DFT results

yttrium scandium oxide YSc₃O₆ (R3), +3% biaxial strain parallel to (112̄0) by DFT (PBE) => atomic volume 13 Å³/atom
Ge4Si (C2/m) by HSE06@PBE => theoretical direct band gap 0.843 eV [observed: Si0.2Ge0.8 (hexagonal (lonsdaleite, 2H) random alloy, P63/mmc): band gap = 0.57 eV (nanostructure, 4 K, photoluminescence)]
InBN₂ (P3m1) by PET-OMat-S (machine-learned potential) => atomic volume 11 Å³/atom
CuNiSe2 (P3m1), +1% biaxial strain in the (0001) plane by r2SCAN meta-GGA => lattice parameter along the a axis 3.845 Å, length of lattice vector c 17.41 Å, crystal density 6.264 g/cm3, avg. NN distance rNN 2.341 Å, shortest Ni–neighbor distance in the first coordination shell 2.319 Å, distance from nickel to the furthest atom in its first coordination sphere 2.646 Å
Na6BiSbO8 (P2) by SevenNet-0 (machine-learned potential) => atomic volume 13 Å³/atom
LaMn2Ge2 (I4/mmm) by DFT (PBE) => near-Fermi-level density of states (DOS, window half-width ≈ 0.2 eV) 0.674 states/eV per atom, spin polarization near EF -34.08 %, maximum site-projected spin moment 2.206 μB [observed: ordered moment = 3 μB (for Mn, 2 K, neutron diffraction)]
FeNi intermetallic (R3̄m) by SevenNet-0 (machine-learned potential) => atomic volume 11 Å³/atom [observed: FeNi (P4/mmm): volume = 11.49 Å³/atom (diffraction)]
IrGe (Pnma), -1% biaxial strain in the (001) plane by r2SCAN meta-GGA => theoretical energy gap 0.0 eV [observed: unstrained IrGe (Pnma): band gap = 0 eV (a metal, no gap)]
zirconium tin selenide ZrSnSe₄, sheet, +1% in-plane uniaxial strain perpendicular to the shortest lattice vector by DFT (PBE) => work function φ 5.8 eV
lanthanum yttrium aluminum oxide La₂YAlO₆ (R3̄) by DFT (PBEsol) => atomic volume 13 Å³/atom
sodium gadolinium oxide NaGdO₂ (I4₁/amd), +3% biaxial strain parallel to (001) by LDA+U => net magnetic moment μ 1.8 μB per atom
wurtzite MgO (P63mc), -2% biaxial strain in the (10-10) plane by DFT (PBE) => lowest optical phonon frequency at Γ (imaginary shown as negative) 188.4 cm-1, relative permittivity εr (electronic contribution, averaged over directions) 2.974 [observed: unstrained MgO (NaCl type, Fm-3m): electronic permittivity = 3]
cadmium zinc sulfide CdZnS₂ (P4̄m2), +1% uniaxial strain parallel to [110] by DFT-LDA => mean ε_trans -0.392 %
gallium aluminum arsenide GaAlAs₂ (Pmn2₁) by B3LYP+D3(BJ)-ATM => theoretical direct band gap 1.992 eV
sodium lanthanum zirconium oxide NaLaZr₂O₆ (P4/mmm), under 8 GPa by WC => theoretical direct band gap 3.264 eV
MnFe (P4/mmm), -4.5% biaxial strain in the (100) plane, other dimensions held by PET-OMat-S (machine-learned potential) => strain energy 46.29 meV/atom, average in-plane normal stress (+ tensile, − compressive) -15.83 GPa
GeSi3C4 (P3m1), -1% biaxial strain in the (0001) plane by DFT (PBEsol) => lattice parameter along the a axis 3.083 Å, length of lattice vector c 10.22 Å, crystal density 4.044 g/cm3, avg. NN distance rNN 1.886 Å, shortest Ge–neighbor distance in the first coordination shell 1.918 Å, distance from germanium to the furthest atom in its first coordination sphere 1.986 Å
Mn₂OS (R3̄m), ferromagnetic by DFT-LDA => formation enthalpy -0.9 eV/atom
ilmenite TiFeO₃ (R3̄), +2% biaxial strain parallel to (0001) by DFT (PBE) => perpendicular strain ε⊥ along the (0001) normal -2.009 %
scandium selenide Sc₂Se₃ (R3̄m) by MACE-MPA-0+D3(BJ) (machine-learned potential) => atomic volume 23 Å³/atom
ScGe₂TaO₆ (Fm3̄m), under 4 GPa by DFT (PBE) => atomic volume 13 Å³/atom
hafnium zirconium niobium nitride HfZrNbN₃ (Imm2) by DFT (PBEsol) => atomic volume 11 Å³/atom
Ge₇Si₅ (Cm), -3.6% (001) biaxial strain, out-of-plane dimension fixed by DFT (PBEsol) => avg. NN distance rNN 2.330 Å, shortest Ge–neighbor distance in the first coordination shell 2.336 Å, distance from germanium to the furthest atom in its first coordination sphere 2.416 Å
tin telluride SnTe₂ (Fd3̄m), -1.5% biaxial strain parallel to (001) by PET-MAD-S 1.6 (machine-learned potential) => atomic volume 33 Å³/atom
SnGe2Si5 (P3m1), -1.6% biaxial strain in the (0001) plane by rev-vdW-DF2 => atomic volume 22 Å³/atom
As₄S₃Se₃, sheet, isotropic in-plane strain of +1% by PBE+D4 (remark: doubtful) => IP 5.3 eV
HfZr₄C₂N₃ (R3̄m), ε = +3.6% along [0001], all other strain components zero by PET-OMat-S (machine-learned potential) => strain energy 19.62 meV/atom, tension-positive uniaxial stress 13.72 GPa
ScVSe2Te2 (P-6m2), +1% biaxial strain in the (0001) plane by DFT-LDA => net magnetic moment μ 0.1 μB per atom
HgIn2Te4 (Fmm2) by DFT (PBEsol) => theoretical energy gap 0.4 eV [observed: HgIn2Te4 (I-4): band gap = 0.86 eV]
VCoAg (Imm2), +1.5% biaxial strain in the (001) plane by LAK (remark: doubtful) => near-Fermi-level density of states (DOS, window half-width ≈ 0.2 eV) 0.878 states/eV per atom, mean Fermi velocity ⟨vF⟩ 1.957 10⁵ m/s
vanadium oxide VO₂ (P4₂nm) by DFT (PBE) (remark: not the ground state) => near-Fermi-level density of states (DOS, window half-width ≈ 0.4 eV) 0.623 states/eV per atom, maximum site-projected spin moment 0.814 μB
cadmium scandium sulfide CdSc₂S₄ (I4̄) by DFT-LDA => CBM effective mass 1.20 m0